DFT results

crystal	space group	experimental value	theory	remark	V/N [Å³/atom]
FeRh2In	Fm-3m	-	DFT (PBEsol)	-	15
BaCdTiSe4	P21/m	-	DFT (PBEsol)	-	28
Zr₃O₂	R-3c	-	DFT (PBEsol)	-	14
NiNb₅	Cmmm	NiNb5 (Fd-3m): volume = 16.44 Å³/atom (diffraction)	DFT (PBEsol)	-	16
IrPdYb	Imma	-	DFT (r2SCAN)	doubtful: two programs disagree under PBEsol	18
Al₂Ga₂InYN₆	C2	-	DFT (PBEsol)	-	13
GaMg₂	P6₃/mmc	GaMg2 (P-62c): volume = 20.15 Å³/atom (diffraction)	PET-MAD-S 1.6 (machine-learned potential)	-	20
Ag₂N₂C₂SO	Pm	-	SevenNet-l3i5+D3(BJ) (machine-learned potential)	-	17
Rh₂YMgSi₂	C2/m	-	PET-OMat-S (machine-learned potential)	-	17
RuZr₂Si₂	Immm	-	DFT (PBEsol)	-	16
Sc₃Te	Cmcm	-	SevenNet-l3i5 (machine-learned potential)	-	24
MgSrBaH₆	P3m1	-	hybrid DFT (HSE06)	-	13
SnInRh₂	I4/mmm	-	SCAN+rVV10	-	16
MgCaSbI	R-3m	-	HSE06+D3	-	34
ordered MoS₀.₅Te₁.₅	Pm	-	r2SCAN+rVV10	-	24
ordered Ta₀.₅Nb₀.₅S₂	C2/m	-	r2SCAN+D3(BJ)	-	19
B₄P₃Sb	I-42m	-	DFT (r2SCAN)	-	13
CaSr₃Ba₂	Amm2	-	HISS	-	60
HgCd₂Te₃	Pmn2₁	-	DFT (r2SCAN)	-	35
Zr₄SiC₂	Cmcm	-	DFT (r2SCAN)	-	16
Sn₃Ru₄Sc	I4/mmm	-	DFT (PBEsol)	-	16
Ag₃Li₄	I4/mmm	-	DFT (PBEsol)	doubtful: it relaxed to a cell whose proportions differ from the given one's by over 8%	15
Ti2Co3Cu3	Fmmm	-	MACE-MPA-0 (machine-learned potential)	-	12
Ga₂IrLa₅	Pbam	-	DFT (r2SCAN)	-	30